compound; space group; system; experiment; theory; remark; result
full-Heusler Ni₂MnSn (1 1 0); -; 8.6 Å film; -; CHGNet 0.3.0 (machine-learned potential); -; surface energy 0.7 J/m²
NbMoReS6; Cm; -; -; r2SCAN+D3(BJ)-ATM; -; mean electron mass 0.82 electron masses
RuNiAl2; P4/mmm; (110) surface, 10.5 Å film; -; DFT-r2SCAN; -; work function 4.9 eV
tantalum disilicide (TaSi₂); -; film, in (001) orientation,, about 8 Å thick, with Ge for the outermost Si; -; MS2; -; density of states at the Fermi level 0.627 states/eV per atom
MnP-type platinum monosilicide; -; Vac_Si[0] defect, 32-atom cell; -; DFT-r2SCAN; -; density of states within about 0.4 eV of the Fermi level 0.218 states/eV per atom
Ti₃F₆Br₂Cl₄; C2/m; -; -; PBE+D3(BJ); -; "mean distance from Cl to its nearest neighbour 2.240 Å; mean distance from Br to its nearest neighbour 2.396 Å"
ordered Hf₀.₂₅Ti₀.₇₅N; C2/m; -; -; optB88-vdW; -; density of states within about 0.4 eV of the Fermi level 0.413 states/eV per atom
Si6Ge5Sn; P3m1; Al substituting for Si (site 3 of 6), 16.7% Al; -; DFT-r2SCAN; -; density of states within about 0.4 eV of the Fermi level 0.139 states/eV per atom
NbSn2; Fddd; (010) surface, 7.4 Å film; -; DFT-PBE; doubtful: it includes the strain energy of another functional's geometry; surface energy 1.1 J/m²
NiCo2S4; Fd-3m; -; a = 9.387 Å (X-ray powder diffraction); DFT-PBEsol; -; lattice constant a 9.196 Å
nickel (Ni); I4/mmm; -; Ni (Fm-3m): volume = 10.94 Å³/atom (293 K, diffraction); MEAM (force field); -; volume 11 Å³ per atom
titanium(IV) sulfide (TiS₂); I-42d; (1 1 0) face, 9.5 Å film; -; DFT-PBEsol; -; surface energy 0.0 J/m²